Simulation summary

With GGA-PBE, we obtain for rhombohedral CdHgS2 (R3m, no. 160) a volume per atom of 26.6 Å³ per atom.

With PBE+U, we obtain for Rb4Co3ZnF12 (Cmmm) a heat of formation of -2.66 eV per atom.

Experimentally, LiNbO3 (R-3) has a volume of 11.26 Å³/atom (diffraction). Calculations on ilmenite LiNbO3 with revPBE yield a volume per atom of 11.8 Å³ per atom.

Calculations on trigonal SnGeSi4 (P3m1, no. 156) (-1.5% [1-100] uniaxial strain) with GGA-PBE yield a lattice parameter a of 3.996 angstrom, a lattice constant c of 9.940 angstrom, a density of 3.634 g/cm³, an avg. NN distance rNN of 2.419 angstrom, a shortest Sn nearest-neighbour distance of 2.528 angstrom and a longest Sn–neighbour distance in the first coordination sphere of 2.622 angstrom.

With MACE-MPA-0 (machine-learned potential), we obtain for orthorhombic ZrVMn (Imma, no. 74) a volume per atom of 15.4 Å³ per atom.

Calculations on rhombohedral CdSnO3 (R32, no. 155) ((11-20) biaxial strain, ε = +1.6%) with GGA-PBEsol (remark: doubtful) yield a reciprocal of the direction-averaged inverse hole effective mass of 1.599 m0.

With PET-OMat-S (machine-learned potential), we obtain for Sn2Ge5C (R3m) a heat of formation of 0.31 eV per atom.

Calculations on RbNaHI (P4mm) with GGA-PBE yield a computed Eg^dir of 3.613 eV.

With rev-vdW-DF2, we obtain for TiTaAl6 (Cmmm) (+3% biaxial strain in the (010) plane, other dimensions held) an electronic density of states near the Fermi level (within about 0.2 eV) of 0.342 states/eV per atom.

With PBEsol+D3(BJ), we obtain for trigonal CdHgZn2S4 (P3m1, no. 156) ((0001) plane strained biaxially by +3%, remaining dimensions unchanged) a computed Eg^dir of 0.780 eV.

With GGA-PBE, we obtain for orthorhombic Mo3NiC3 (Cmcm, no. 63) a net magnetic moment μ of 0.00 μ_B/atom.

As measured, ZnS (β, zincblende, F-43m) has a band gap of 3.84 eV. With LDA, we obtain for ZnS (P63/mmc) (remark: doubtful: the gap is so narrow that the bands may be crossed or inverted) a computed Eg^dir of 1.857 eV.